Task: estimate the DFT (PBEsol) result for CoLiO₄ (Cmmm).
Answer: electronic density of states near the Fermi level (within about 0.4 eV) 0.983 states/eV per atom, spin polarization near EF 14.84 % and highest spin moment of any atom 0.293 μ_B

Task: estimate the DFT (PBEsol) result for the (001) surface plane of B32 sodium thallide (15.0 Å slab).
Answer: mean nearest-neighbour (NN) spacing 3.264 Å, film thickness measured between the outermost atomic centers 13.89 Å and shortest interatomic distance 3.229 Å

Task: estimate the r2SCAN meta-GGA result for As substituting for S in a sheet of Cu2WS4 (6.25% As).
Answer: M_tot per cell 1 μ_B and highest spin moment of any atom 0.240 μ_B

Q: What does DFT (PBE) give for Ba substituting for Rb in RbCl (R-3m) (under +1% of biaxial strain in the (111) plane, 12.5% Ba)?
A: The lattice parameter along the a axis is 5.713 Å.

Q: What does DFT-LDA give for the (100) surface plane of NaAlSi (P4/nmm) (10.2 Å slab)?
A: The work function is 3.78 eV.

Q: What does LDA (VWN) give for PtPdNi2Si4 (Pm)?
A: The electronic density of states near the Fermi level (within about 0.4 eV) is 0.256 states/eV per atom.

Experimentally, Cu3TaS4 (P-43m) has an optical gap of 2.7 eV (at an unstated temperature, by optical absorption).
Task: estimate the rSCAN result for sulvanite copper tantalum sulfide.
Answer: theoretical E_gap 2.06 eV

Task: estimate the r2SCANh result for a substitutional bismuth impurity at the sulfur site (BiS) (next to 3 Ti) in TiSnS₄ (P-3m1) (-1.2% biaxial strain in the (0001) plane, 1/16 doping).
Answer: theoretical energy gap between occupied and unoccupied states 0.000 eV and highest spin moment of any atom 0.194 μ_B

Task: estimate the DFT (PBEsol) result for AlGa₃P₃As (Amm2).
Answer: density 4.020 g cm⁻³, mean nearest-neighbour (NN) spacing 2.370 Å, lattice parameter along the a axis 3.893 Å, b lattice parameter 7.787 Å, c 11.01 Å and mean interatomic distance between gallium and its 4 nearest neighbouring atoms 2.384 Å

Task: estimate the PET-MAD-S 1.6 (machine-learned potential) result for Al₄CoRu₃ (Im-3m).
Answer: ΘD (elastic) 564.4 K

Q: What does DFT (PBE) give for aluminum monophosphide (C2/m)?
A: The volume is 21.5 Å³/atom.

Task: estimate the DFT (PBE) result for a (10-10)-oriented film of tantalum(III) nitride (roughly 8 Å in thickness, outermost Ta sites occupied by W).
Answer: electronic density of states near the Fermi level (within about 0.2 eV) 0.734 states/eV per atom

Q: What does r2SCAN meta-GGA give for CdMgMo2O8 (P2) (remark: doubtful)?
A: The harmonic mean of the directional hole effective masses is 1.905 m₀.

Task: estimate the DFT (PBEsol) result for CoNiGeSi (Pmm2).
Answer: volume 11.9 Å³/atom

Task: estimate the DFT (PBEsol) result for Al₆N₃As₂P (P31m).
Answer: volume 15.6 Å³/atom

Task: estimate the DFT (PBEsol) result for the (11-20) surface of MgCdTe2 (P3m1) (9.2 Å film).
Answer: mean nearest-neighbour (NN) spacing 2.746 Å, film thickness measured between the outermost atomic centers 7.301 Å and shortest interatomic distance 2.722 Å

Task: estimate the DFT (PBEsol) result for ordered Ta₀.₅Nb₀.₅Co₂ (F-43m) (remark: doubtful).
Answer: highest spin moment of any atom 0.189 μ_B

Task: estimate the r2SCAN+D3(BJ) result for a sheet of ZrSeTe (P3m1) (1 layer).
Answer: EA 4.90 eV

Task: estimate the DFT (PBEsol) result for Bi3SbSe2Te4 (Cm).
Answer: compression modulus 33 GPa

Task: estimate the DFT (PBE) result for the (110) surface plane of niobium(III) nitride (I4₁md) (5.1 Å slab).
Answer: E_vac − E_VBM 2.62 eV

As measured, LaRu2P2 (I4/mmm) has a band gap of 0 eV (a metal, no gap).
Task: estimate the r2SCAN meta-GGA result for LaRu₂P₂ (I4/mmm).
Answer: theoretical E_gap 0.00 eV

Q: What does DFT (PBE) give for CaMn₅S₆ (C2/m) (remark: not the ground state)?
A: The electronic density of states near the Fermi level (within about 0.4 eV) is 0.365 states/eV per atom, the spin polarization near EF is 10.68 % and the highest spin moment of any atom is 4.224 μ_B.

Task: estimate the r2SCAN meta-GGA result for TiNiSi2 (Pmn21).
Answer: electronic density of states near the Fermi level (within about 0.2 eV) 0.340 states/eV per atom

Q: What does DFT (PBEsol) give for PdAg₂ (C2/m)?
A: The formation energy per atom is -0.05 eV atom⁻¹.

Q: What does HSE06@PBE give for Cs₂PdF₆ (Fm-3m)?
A: The theoretical E_gap is 4.45 eV.

In experiments on Sn (I41/amd), the mean surface energy is 0.685 J/m² (at the melting point).
Q: What does DFT-LDA give for the (100) surface plane of beta-elemental tin (11.7 Å slab) (remark: doubtful: it includes the strain energy of another functional's geometry)?
A: The surface energy γ is 0.59 J m⁻².

Q: What does DFT-LDA give for a neutral O vacancy in α-quartz GeO2 (P3221) (27-atom cell, Ge-rich) (remark: doubtful: it includes the strain energy of another functional's geometry)?
A: The formation energy is 0.77 eV.

Task: estimate the DFT-LDA result for a (10-10)-oriented film of titanium (with a thickness of about 14 Å).
Answer: theoretical E_gap 0.00 eV

Task: estimate the PET-OMat-S (machine-learned potential) result for PdNi₃ (P4/mmm).
Answer: compression modulus 186 GPa

As measured, bulk PdSe2 (distorted pyrite-type orthorhombic, Pbca) has a band gap of 0.4 eV.
Q: What does DFT (PBE) give for the (100) surface plane of orthorhombic palladium diselenide (Pbca) (6.3 Å slab)?
A: The theoretical E_gap is 0.00 eV.

Q: What does DFT (PBE) give for the (10-10) surface plane of MgZn₅O₆ (P31m) (9.9 Å slab)?
A: The theoretical E_gap is 1.54 eV.

Task: estimate the MACE-MPA-0 (machine-learned potential) result for Ga₈PN₇ (Fm-3m).
Answer: formation energy per atom 0.10 eV atom⁻¹